Simulation summary

Formula; Space group; Case; measured; Theory; Result
B2Cr; Cmmm; double counting: fixed, bands: r2scan, kelvin: 600; B2Cr (P6/mmm): band gap 0 eV (a metal, no gap); r2SCAN+DMFT at 600 K with a fixed double counting, paramagnetic; "DMFT-calculated electronic gap of the paramagnet 0.0 eV; largest persistent on-site moment along one axis in the paramagnetic DMFT solution 1.12 μB; maximum DMFT instantaneous local moment √⟨m_z²⟩ 2.17 μB"
Sr3ThFe4Sn12; Pm-3n; double counting: fixed, bands: pbesol, kelvin: 600; -; PBEsol+DMFT at 600 K with a fixed double counting, paramagnetic; "DMFT-calculated electronic gap of the paramagnet 0.0 eV; mass enhancement m*/m from DFT+DMFT 2.03; linear specific-heat coefficient γ (DMFT, per f.u.) 53.5 mJ/(mol K²); largest persistent on-site moment along one axis in the paramagnetic DMFT solution 1.07 μB; maximum DMFT instantaneous local moment √⟨m_z²⟩ 2.00 μB"
Au2LaNi3; P6/mmm; double counting: fixed, bands: pbesol, kelvin: 600; -; PBEsol+DMFT at 600 K with a fixed double counting, paramagnetic; "DMFT-calculated electronic gap of the paramagnet 0.0 eV; mass enhancement m*/m from DFT+DMFT 1.67; linear specific-heat coefficient γ (DMFT, per f.u.) 18.1 mJ/(mol K²); largest persistent on-site moment along one axis in the paramagnetic DMFT solution 0.17 μB; maximum DMFT instantaneous local moment √⟨m_z²⟩ 1.01 μB"
TlTcO3; Pm-3m; j: 0.1, double counting: following, bands: pbesol, kelvin: 600; -; PBEsol+DMFT at 600 K with J = 0.1 eV, paramagnetic; "DMFT-calculated electronic gap of the paramagnet 0.0 eV; mass enhancement m*/m from DFT+DMFT 1.22; linear specific-heat coefficient γ (DMFT, per f.u.) 6.8 mJ/(mol K²); largest persistent on-site moment along one axis in the paramagnetic DMFT solution 0.19 μB; maximum DMFT instantaneous local moment √⟨m_z²⟩ 1.59 μB"
Co3Ni4; I4/mmm; double counting: fixed, bands: pbesol, kelvin: 600; -; PBEsol+DMFT at 600 K with a fixed double counting, paramagnetic; "DMFT-calculated electronic gap of the paramagnet 0.0 eV; mass enhancement m*/m from DFT+DMFT 2.35; linear specific-heat coefficient γ (DMFT, per f.u.) 145.1 mJ/(mol K²); largest persistent on-site moment along one axis in the paramagnetic DMFT solution 1.06 μB; maximum DMFT instantaneous local moment √⟨m_z²⟩ 1.69 μB"
Co2Pd; P-3m1; double counting: fixed, kelvin: 600; -; PBEsol+DMFT at 600 K with a fixed double counting, paramagnetic; "DMFT-calculated electronic gap of the paramagnet 0.0 eV; mass enhancement m*/m from DFT+DMFT 2.50; linear specific-heat coefficient γ (DMFT, per f.u.) 54.1 mJ/(mol K²); largest persistent on-site moment along one axis in the paramagnetic DMFT solution 1.10 μB; maximum DMFT instantaneous local moment √⟨m_z²⟩ 1.74 μB"
AlFe5GeSi3; R3m; double counting: fixed, bands: r2scan, kelvin: 600; -; r2SCAN+DMFT at 600 K with a fixed double counting, paramagnetic; "DMFT-calculated electronic gap of the paramagnet 0.0 eV; mass enhancement m*/m from DFT+DMFT 1.21; linear specific-heat coefficient γ (DMFT, per f.u.) 4.7 mJ/(mol K²); largest persistent on-site moment along one axis in the paramagnetic DMFT solution 0.05 μB; maximum DMFT instantaneous local moment √⟨m_z²⟩ 1.56 μB"
B18HfMnTi7; C2; -; -; r2SCAN+DMFT at 600 K with a fixed double counting, paramagnetic; "DMFT-calculated electronic gap of the paramagnet 0.0 eV; instantaneous local moment from dynamical mean-field theory 2.57 μB; DMFT local moment m_loc on long timescales 1.81 μB"
Ni7S16; R-3; double counting: fixed, kelvin: 600; -; PBEsol+DMFT at 600 K with a fixed double counting, paramagnetic; "DMFT-calculated electronic gap of the paramagnet 0.0 eV; mass enhancement m*/m from DFT+DMFT 1.80; linear specific-heat coefficient γ (DMFT, per f.u.) 70.3 mJ/(mol K²); largest persistent on-site moment along one axis in the paramagnetic DMFT solution 0.50 μB; maximum DMFT instantaneous local moment √⟨m_z²⟩ 1.15 μB"
InSnV6; P4/mmm; double counting: fixed, bands: pbesol, kelvin: 600; -; PBEsol+DMFT at 600 K with a fixed double counting, paramagnetic; "DMFT-calculated electronic gap of the paramagnet 0.0 eV; mass enhancement m*/m from DFT+DMFT 1.73; linear specific-heat coefficient γ (DMFT, per f.u.) 56.1 mJ/(mol K²); largest persistent on-site moment along one axis in the paramagnetic DMFT solution 0.80 μB; maximum DMFT instantaneous local moment √⟨m_z²⟩ 2.14 μB"
Al4CoFe3; P4/mmm; double counting: fixed, bands: r2scan, kelvin: 600; -; r2SCAN+DMFT at 600 K with a fixed double counting, paramagnetic; "DMFT-calculated electronic gap of the paramagnet 0.0 eV; largest persistent on-site moment along one axis in the paramagnetic DMFT solution 1.09 μB; maximum DMFT instantaneous local moment √⟨m_z²⟩ 1.88 μB"
Co2Rh3Be4; I4/mmm; double counting: fixed, bands: pbesol, kelvin: 600; -; PBEsol+DMFT at 600 K with a fixed double counting, paramagnetic; "DMFT-calculated electronic gap of the paramagnet 0.0 eV; mass enhancement m*/m from DFT+DMFT 1.88; linear specific-heat coefficient γ (DMFT, per f.u.) 59.5 mJ/(mol K²); largest persistent on-site moment along one axis in the paramagnetic DMFT solution 0.65 μB; maximum DMFT instantaneous local moment √⟨m_z²⟩ 1.54 μB"
Al9BaFe2; P6/mmm; double counting: fixed, bands: r2scan, kelvin: 600; Al9BaFe2 (hexagonal Al9BaFe2 type, P6/mmm): band gap 0 eV (metallic, no gap); r2SCAN+DMFT at 600 K with a fixed double counting, paramagnetic; "DMFT-calculated electronic gap of the paramagnet 0.0 eV; mass enhancement m*/m from DFT+DMFT 1.18; linear specific-heat coefficient γ (DMFT, per f.u.) 19.3 mJ/(mol K²); largest persistent on-site moment along one axis in the paramagnetic DMFT solution 0.22 μB; maximum DMFT instantaneous local moment √⟨m_z²⟩ 1.58 μB"
MgNbO3; R3c; double counting: following, bands: pbesol, kelvin: 600; -; PBEsol+DMFT at 600 K, paramagnetic; "DMFT-calculated electronic gap of the paramagnet 0.0 eV; mass enhancement m*/m from DFT+DMFT 1.72; linear specific-heat coefficient γ (DMFT, per f.u.) 25.9 mJ/(mol K²); largest persistent on-site moment along one axis in the paramagnetic DMFT solution 0.57 μB; maximum DMFT instantaneous local moment √⟨m_z²⟩ 1.51 μB"
Co2Cu3La; P6/mmm; double counting: fixed, bands: pbesol, kelvin: 600; -; PBEsol+DMFT at 600 K with a fixed double counting, paramagnetic; "DMFT-calculated electronic gap of the paramagnet 0.0 eV; mass enhancement m*/m from DFT+DMFT 2.29; linear specific-heat coefficient γ (DMFT, per f.u.) 67.0 mJ/(mol K²); largest persistent on-site moment along one axis in the paramagnetic DMFT solution 0.79 μB; maximum DMFT instantaneous local moment √⟨m_z²⟩ 1.56 μB"
Al3Ca2Mn; P4332; -; -; PBEsol+DMFT at 600 K with a fixed double counting, paramagnetic; "DMFT-calculated electronic gap of the paramagnet 0.0 eV; maximum DMFT instantaneous local moment √⟨m_z²⟩ 3.46 μB; largest persistent on-site moment along one axis in the paramagnetic DMFT solution 3.30 μB"
Fe8HfNb3; P3m1; double counting: fixed, bands: pbesol, kelvin: 600; -; PBEsol+DMFT at 600 K with a fixed double counting, paramagnetic; "DMFT-calculated electronic gap of the paramagnet 0.0 eV; mass enhancement m*/m from DFT+DMFT 1.94; linear specific-heat coefficient γ (DMFT, per f.u.) 93.4 mJ/(mol K²); largest persistent on-site moment along one axis in the paramagnetic DMFT solution 0.84 μB; maximum DMFT instantaneous local moment √⟨m_z²⟩ 2.01 μB"
Mn23Si6; Fm-3m; double counting: fixed, bands: pbesol, kelvin: 600; -; PBEsol+DMFT at 600 K with a fixed double counting, paramagnetic; "DMFT-calculated electronic gap of the paramagnet 0.0 eV; largest persistent on-site moment along one axis in the paramagnetic DMFT solution 2.87 μB; maximum DMFT instantaneous local moment √⟨m_z²⟩ 3.19 μB"
Fe3ScSiTi; P63mc; double counting: fixed, bands: pbesol, kelvin: 600; -; PBEsol+DMFT at 600 K with a fixed double counting, paramagnetic; "DMFT-calculated electronic gap of the paramagnet 0.0 eV; mass enhancement m*/m from DFT+DMFT 2.41; linear specific-heat coefficient γ (DMFT, per f.u.) 103.3 mJ/(mol K²); largest persistent on-site moment along one axis in the paramagnetic DMFT solution 0.98 μB; maximum DMFT instantaneous local moment √⟨m_z²⟩ 1.98 μB"
La2Co3Ru; C2/m; double counting: fixed, bands: r2scan, kelvin: 600; -; r2SCAN+DMFT at 600 K with a fixed double counting, paramagnetic; "DMFT-calculated electronic gap of the paramagnet 0.0 eV; largest persistent on-site moment along one axis in the paramagnetic DMFT solution 0.60 μB; maximum DMFT instantaneous local moment √⟨m_z²⟩ 1.53 μB"
NbMoMn4InSn; P4/mmm; double counting: fixed, bands: r2scan, kelvin: 600; -; r2SCAN+DMFT at 600 K with a fixed double counting, paramagnetic; DMFT-calculated electronic gap of the paramagnet 0.0 eV
Fe5Sc3V; R-3m; double counting: fixed, bands: pbesol, kelvin: 600; -; PBEsol+DMFT at 600 K with a fixed double counting, paramagnetic; "DMFT-calculated electronic gap of the paramagnet 0.0 eV; mass enhancement m*/m from DFT+DMFT 2.14; linear specific-heat coefficient γ (DMFT, per f.u.) 109.0 mJ/(mol K²); largest persistent on-site moment along one axis in the paramagnetic DMFT solution 1.08 μB; maximum DMFT instantaneous local moment √⟨m_z²⟩ 2.10 μB"
KNb6Te8; P-3; -; -; r2SCAN+DMFT at 600 K with a fixed double counting, paramagnetic; "DMFT-calculated electronic gap of the paramagnet 0.0 eV; mass enhancement m*/m from DFT+DMFT 1.10; linear specific-heat coefficient γ (DMFT, per f.u.) 6.8 mJ/(mol K²); maximum DMFT instantaneous local moment √⟨m_z²⟩ 1.68 μB; largest persistent on-site moment along one axis in the paramagnetic DMFT solution 0.03 μB"
Fe2Pd4Sn5Ti2Zr3; P42/nmc; double counting: fixed, bands: r2scan, kelvin: 600; -; r2SCAN+DMFT at 600 K with a fixed double counting, paramagnetic; "DMFT-calculated electronic gap of the paramagnet 0.0 eV; largest persistent on-site moment along one axis in the paramagnetic DMFT solution 0.73 μB; maximum DMFT instantaneous local moment √⟨m_z²⟩ 1.84 μB"